{"formula": "Na2LiBiO4", "sg": "P2/c", "xc": "r2SCAN meta-GGA", "remark": "the crystal is unstable", "reaction energy for O2 evolution [eV per molecule]": 1.70}
{"formula": "AuSrAs", "sg": "P63/mmc", "xc": "HSEsol", "average volume per atom [A^3/atom]": 24}
{"formula": "NaHP2O6", "sg": "C2", "xc": "r2SCAN meta-GGA", "calculated bandgap energy [eV]": 6.1}
{"formula": "TbAsO4", "sg": "I41/a", "xc": "DFT (PBE)", "bulk elastic modulus [GPa]": 143}
{"formula": "Sn2InK", "sg": "P212121", "xc": "HSE06 hybrid DFT", "calculated bandgap energy [eV]": 0.6}
{"formula": "TlRbO", "sg": "C2/m", "xc": "r2SCAN+rVV10", "theoretical density [g cm⁻³]": 6.82, "energy relative to the most stable decomposition products [meV/atom]": -104, "cohesive energy per atom [eV per atom]": 3.12}
{"formula": "CuNaTe", "sg": "F-43m", "xc": "r2SCAN meta-GGA", "ΔE_f [eV per atom]": -0.5}
{"formula": "ZnCu2Te3", "sg": "Imm2", "xc": "r2SCAN+rVV10", "shear modulus [GPa]": 8.8, "tensile modulus [GPa]": 25.2}
{"formula": "Co2O(AsO4)", "sg": "C2/c", "xc": "r2SCAN+U", "net magnetization [Bohr magnetons per atom]": 0.0}
{"formula": "VP2O7", "sg": "P21/m", "xc": "DFT (PBE)", "net magnetization [Bohr magnetons per atom]": 0.0}
{"formula": "C2NS2Br3", "sg": "P21/m", "xc": "r2SCAN+D4", "average volume per atom [A^3/atom]": 26}
{"formula": "CrMn3RbO8", "sg": "Cm", "xc": "r2SCAN+rVV10", "ΔE_f [eV per atom]": -2.2}
{"formula": "AuHg2S2F", "sg": "P21", "xc": "r2SCAN+D4", "ΔE_f [eV per atom]": -0.6}
{"formula": "ordered BSe0.5S0.5", "sg": "P3m1", "xc": "r2SCAN+rVV10", "theoretical density [g cm⁻³]": 3.63, "cohesive energy per atom [eV per atom]": 4.90}
{"formula": "Cs2CdCrCl6", "sg": "I4/mmm", "xc": "r2SCAN+U+rVV10", "ΔE_f [eV per atom]": -1.8}
{"formula": "Be2CaGe2", "sg": "P4/nmm", "xc": "DFT (PBE)", "average volume per atom [A^3/atom]": 16, "expt.": "volume = 16.03 Å³/atom (diffraction)"}